| Crystal | Symmetry | System | Functional | Computed VBM–CBM gap [eV] | expt. |
|---|---|---|---|---|---|
| YAgO₂ | P6₃/mmc, #194 | +1.2% (0001) biaxial strain | GLLB-SC | 4.32 | - |
| thortveitite-type magnesium pyroarsenate | C2/m, #12 | +1.6% uniaxial deformation along [100] | GW (G0W0 from PBE) | 5.86 | - |
| V2STe2 | P-6m2 | no spin | TPSS | 0.00 | - |
| SnGe₂O₆ | C2, #5 | C2-type order, 67% pairs of dissimilar atoms | GGA-PBE | 2.55 | - |
| GeSn₂C₂ | Imm2, #44 | P = 1.5 GPa | DFT-LDA | 0.00 | - |
| BaPbS₂ | R-3m, #166 | - | HSE | 2.45 | - |
| AgAlB4C4 | P2/m | - | HSE | 0.69 | - |
| ordered In₀.₇₅Ga₀.₂₅Se | P3m1, #156 | -1% (10-10) biaxial strain | r2SCAN+D3(BJ) | 0.65 | - |
| WMo₂N₃ | P-3m1, #164 | +3% (0001) biaxial strain | optB88-vdW | 0.00 | - |
| titanium(III) oxychloride | Pmmn, #59 | +3% (001) biaxial strain, out-of-plane dimension fixed | r²SCAN | 0.00 | unstrained TiOCl (Pmmn): optical gap = 2.0 eV (at an unstated temperature, by optical spectroscopy) |
| Na₄NCl | P-6m2, #187 | - | GGA-PBE | 0.00 | - |
| alpha-cesium lead tribromide | - | P = 0.5 GPa | GGA-PBE | 1.70 | - |